{"formula": "B2 NiMn", "sg": "Pm-3m, No. 221", "xc": "PBEsol", "a [Å]": 2.869, "density [g/cm3]": 7.992, "mean distance to the closest neighbouring atom [Å]": 2.484, "d_min(Mn–first shell) [Å]": 2.484, "maximum first-shell bond length around manganese [Å]": 2.484, "experiment": "a = 2.98 Å (diffraction)"}
{"formula": "beta-GeTe", "xc": "r2SCAN", "a [Å]": 5.969, "density [g/cm3]": 6.254, "mean distance to the closest neighbouring atom [Å]": 2.985, "experiment": "a = 6.01 Å (β, rock-salt, high-temperature phase, stable above 630-700 K), density 6.16 g/cm³ (cubic, 298 K)"}
{"formula": "monoclinic GaB5P6", "sg": "Cm, No. 8", "case": "+1.5% biaxial strain in the (001) plane", "xc": "PBE", "a [Å]": 17.60, "b [Å]": 3.339, "c-axis length [Å]": 5.482, "density [g/cm3]": 3.193, "mean distance to the closest neighbouring atom [Å]": 2.014, "d_min(P–first shell) [Å]": 1.943}
{"formula": "monoclinic Ta2W2CN", "sg": "P2/m, No. 10", "case": "-0.75% uniaxial strain along [100]", "xc": "r2SCAN", "a [Å]": 4.731, "b [Å]": 3.073, "c-axis length [Å]": 5.350, "density [g/cm3]": 16.13, "mean distance to the closest neighbouring atom [Å]": 2.136, "d_min(Ta–first shell) [Å]": 2.146}